Computed values

Q: What does DFT (LDA) give for Hf2Zr4B3C [C2]?
A: The calculated band gap is 0.00 eV.

Task: estimate the hybrid DFT (HSE06) result for tetragonal AgCuBa2N [P4/mmm].
Answer: energy of formation -0.21 eV/atom

Experiment gives unstrained SiC (27-layer polytype, R3m) a volume of 10.34 Å³/atom (diffraction).
Task: estimate the DFT-PBEsol result for 27R-SiC [R3m] (uniaxial [0001] strain of -1%).
Answer: volume 10.3 Å³/atom

Task: estimate the DFT-PBEsol result for tetragonal Cu2Ti3 [I4/mmm].
Answer: bulk modulus 137 GPa

Q: What does r2SCAN+D3(BJ) give for trigonal SnZr2S2Se4 [P3m1] (uniaxial [11-20] strain of +1.2%)?
A: The volume is 24.9 Å³/atom.

Q: What does DFT (r2SCAN) give for hexagonal CuNiBa [P-6m2]?
A: The density is 6.245 g/cm³, the mean distance to the nearest neighbour is 2.716 Å, the lattice constant a is 4.182 Å, the lattice constant c is 4.557 Å and the mean distance from the Cu site to its 3 nearest neighbours is 2.414 Å.

Q: What does DFT (r2SCAN) give for hexagonal Ga3Ru2La [P6/mmm]?
A: The calculated band gap is 0.00 eV.

Task: estimate the optB88-vdW result for NiSnGe [F-43m].
Answer: energy of formation -0.13 eV/atom

In experiments on AlN (P63mc) at ambient pressure, the volume is 10.43 Å³/atom (diffraction).
Task: estimate the DFT (r2SCAN) result for AlN [P42/mnm] (at 12 GPa).
Answer: volume 10.2 Å³/atom

Task: estimate the PBEsol+DMFT result for tetragonal Al5RhRu4 [P4/mmm].
Answer: largest lasting moment of a d shell in the paramagnet 0.134 μB, largest instantaneous moment of a d shell 1.405 μB and mass enhancement of the quasiparticles 1.191

Task: estimate the DFT (LDA) result for CuScSe2 [I-42d].
Answer: lowest optical phonon at the zone centre (negative if imaginary) 35.57 cm⁻¹

Task: estimate the DFT-PBEsol result for orthorhombic Al3Fe5Mn [Fmm2] (remark: doubtful).
Answer: bulk modulus 181 GPa

Task: estimate the DFT (r2SCAN) result for V3Ag2 [I4/mmm].
Answer: density 8.224 g/cm³, mean distance to the nearest neighbour 2.626 Å, lattice constant a 3.022 Å, lattice constant c 16.29 Å and mean distance from the Ag site to its 13 nearest neighbours 2.909 Å

Task: estimate the DFT (r2SCAN) result for tetragonal MnLaBaO4 [I4mm].
Answer: density of states within about 0.2 eV of the Fermi level 0.138 states/eV per atom, spin polarisation near the Fermi level 100 % and largest spin moment on one atom 3.511 μB

Measurements on Ni3Ge (Pm-3m) find a = 3.57 Å (ordered Cu3Au type).
Q: What does DFT (r2SCAN) give for L12 Ni3Ge [Pm-3m]?
A: The lattice constant a is 3.533 Å, the density is 9.368 g/cm³ and the mean distance to the nearest neighbour is 2.498 Å.

Q: What does hybrid DFT (HSE06) give for orthorhombic ordered Ge0.4Si0.6 [Imma]?
A: The calculated band gap is 0.99 eV.